Calculated properties

With DFT-PBEsol, we obtain for SrPdRuGe2 (space group I-4m2, tetragonal) (on the lattice of SrNiRuGe2) an intrinsic resistivity at 300 K of 17.0 μΩ-cm.
With DFT-r2SCAN, we obtain for Sc2MoAl3 (space group R-3m, rhombohedral) an intrinsic resistivity at 300 K of 39.8 μΩ-cm.
Calculations on NbSiSb (space group P4/nmm) with DFT-r2SCAN yield an intrinsic resistivity at 300 K of 19.2 μΩ-cm.
Calculations on Ba2P (space group Fm-3m, cubic) with DFT-r2SCAN (remark: doubtful: two programs disagree under PBEsol) yield an intrinsic resistivity at 300 K of 55.5 μΩ-cm.
With DFT-PBEsol, we obtain for BaGa4 (space group I4/mmm, tetragonal) an intrinsic resistivity at 300 K of 20.1 μΩ-cm.
With DFT-PBEsol, we obtain for La2Cu2Sn (space group Immm, orthorhombic) an intrinsic resistivity at 300 K of 54.2 μΩ-cm.
Calculations on LaZn4In (space group Cmmm, orthorhombic) with DFT-PBEsol yield an intrinsic resistivity at 300 K of 18.7 μΩ-cm.
Calculations on TiAuZn4 (space group P6/mmm) with DFT-PBEsol yield an intrinsic resistivity at 300 K of 20.9 μΩ-cm.
Calculations on MgScSe2 (space group R-3m, rhombohedral) with DFT-r2SCAN yield an intrinsic resistivity at 300 K of 48.1 μΩ-cm.
Calculations on V2SiSb3 (space group P-4m2, tetragonal) (on the lattice of Ti2SiSb3) with DFT-PBEsol yield an intrinsic resistivity at 300 K of 117.1 μΩ-cm.
With DFT-PBEsol, we obtain for AgAl (space group Pmma, orthorhombic) an intrinsic resistivity at 300 K of 8.8 μΩ-cm.
Calculations on Pd2AgZn (space group Fm-3m, cubic) with DFT-PBEsol yield an intrinsic resistivity at 300 K of 3.3 μΩ-cm.
Calculations on RhAlCu6 (space group P4/mmm, tetragonal) with DFT-r2SCAN yield an intrinsic resistivity at 300 K of 6.5 μΩ-cm.
Calculations on WSi (space group P213, cubic) with DFT-PBEsol yield an intrinsic resistivity at 300 K of 70.0 μΩ-cm.
Calculations on Ta2MoW5 (space group P-4m2, tetragonal) with DFT-PBEsol yield an intrinsic resistivity at 300 K of 5.1 μΩ-cm.
Calculations on BaScMg2In2 (space group P-3m1) with DFT-r2SCAN yield an intrinsic resistivity at 300 K of 53.3 μΩ-cm.
With DFT-r2SCAN, we obtain for Cu3Sn (space group I4/mmm, tetragonal) an intrinsic resistivity at 300 K of 5.7 μΩ-cm. As measured, Cu3Sn (Cmcm) has a resistivity of 8.93 μΩ cm (polycrystal, 295 K, van der Pauw).
Calculations on Ba3CaMg2 (space group P4/mmm, tetragonal) with DFT-r2SCAN yield an intrinsic resistivity at 300 K of 56.2 μΩ-cm.
With DFT-PBEsol, we obtain for Pd5Au2Cu (space group I4/mmm, tetragonal) an intrinsic resistivity at 300 K of 5.4 μΩ-cm.
Calculations on TaNbGe (space group I4mm, tetragonal) (on the lattice of TaNbSn) with DFT-r2SCAN yield an intrinsic resistivity at 300 K of 35.1 μΩ-cm.
With DFT-r2SCAN, we obtain for TiMo5Sb2 (space group P-4m2, tetragonal) (on the lattice of TiV5Sb2) an intrinsic resistivity at 300 K of 14.8 μΩ-cm.
With DFT-PBEsol, we obtain for Ga2TeSe (space group R-3m) (+3% shear strain between [11-20] and [1-100]) an intrinsic resistivity at 300 K of 19.9 μΩ-cm.
With DFT-PBEsol, we obtain for HfNbMoN3 (space group P312, trigonal) an intrinsic resistivity at 300 K of 22.0 μΩ-cm.
Calculations on Ti2W2CN (space group I-4m2, tetragonal) with DFT-r2SCAN (remark: doubtful) yield an intrinsic resistivity at 300 K of 172.1 μΩ-cm.
With DFT-r2SCAN, we obtain for HfNi6Al (space group P4/mmm, tetragonal) (on the lattice of HfNi6Sn) an intrinsic resistivity at 300 K of 23.9 μΩ-cm.
With DFT-PBEsol, we obtain for ZrRuAl (space group Cmcm, orthorhombic) an intrinsic resistivity at 300 K of 26.8 μΩ-cm.
With DFT-PBEsol, we obtain for MgLaAg2 (space group R-3m, rhombohedral) an intrinsic resistivity at 300 K of 26.3 μΩ-cm.
Calculations on Nb3Ti3Ge2Si (space group P-62m, hexagonal) with DFT-PBEsol (remark: doubtful) yield an intrinsic resistivity at 300 K of 111.0 μΩ-cm.
Calculations on RuPdAl2 (space group Fm-3m, cubic) with DFT-PBEsol yield an intrinsic resistivity at 300 K of 7.5 μΩ-cm.
Calculations on Y4CSeS2 (space group P2/m, monoclinic) with DFT-r2SCAN yield an intrinsic resistivity at 300 K of 36.2 μΩ-cm.
With DFT-r2SCAN, we obtain for Zr3WIn2C2 (space group P3m1, trigonal) an intrinsic resistivity at 300 K of 43.7 μΩ-cm.
Calculations on HfPdNiAl (space group P63mc, hexagonal) with DFT-PBEsol yield an intrinsic resistivity at 300 K of 20.9 μΩ-cm.